DFT results

Formula	Space group	Functional	Volume [Å³/atom]	measured
BaAl2O4	Ama2	LDA	14.2	BaAl2O4 (P6322): volume = 14.88 Å³/atom (diffraction)
Ag2AuCu5	Cmmm	GGA-PBEsol	13.6	-
Al2BNAsP	Cm	r²SCAN	14.6	-
ScTiO	P4/nmm	GGA-PBEsol	13.0	-
In2Al5GaTe3SeS4	Cm	r2SCAN+D3(BJ)	26.4	-
TaVSi2P2	P4mm	SevenNet-0 (machine-learned potential)	14.2	-
Sc3CuAl2	P4/mmm	r2SCAN-L	18.4	-
In2Te2S3	C2/m	HSE06+D3	29.2	-
SnGeAs4Te8	C2/m	r2SCAN+rVV10	28.5	-
ScAsSe	Pnma	GGA-PBEsol	19.0	-
BaAg4Zn	P-6m2	r2SCAN+SOC	22.2	-
Zr5Sc3Si	Fmm2	MACE-MPA-0 (machine-learned potential)	21.5	-
CaLa2Zn	Immm	N12	31.0	-
Si2GeO6	Ima2	r²SCAN	13.4	-
Ga4AlP4Sb	Cm	GGA-PBEsol	21.6	-
Ba2AgCu	P2_1/m	GGA-PBEsol	32.5	-
SnGe3RuP4	P1	r²SCAN	19.1	-
Sr3RhC3P2N	Pm	N12	21.0	-
Y2Al	Pnma	GGA-PBEsol	25.6	-
FeRuP2	C2	PET-OMat-S (machine-learned potential)	12.9	-
HfTi3Mo2C4N2	C2	GGA-PBEsol	10.2	-
Li3Ag3Au5	Cm	r²SCAN	16.5	-
SrLaAgSTe2	Cmcm	PET-MAD-S 1.6+D3(BJ) (machine-learned potential)	29.0	-
Zr4CuGa	P4/mcc	MACE-MPA-0 (machine-learned potential)	19.9	-
Mg2HfTiP3N	C2/m	GGA-PBEsol	16.3	-
AlGaSb2O8	Cm	HSE	12.1	-
La2NTe	P4/nmm	WC	26.0	-
Pt3Ge	I4/mcm	HSE	15.1	-
Sc4ZrTi6Mn5P8	Cmm2	GGA-PBEsol	14.3	-
Sr4AlIn3	Pm	r²SCAN	36.2	-
Mg3Zn3S5Se	P1	r²SCAN	21.6	-
In3BiTe4	I4/mmm	r²SCAN	31.7	-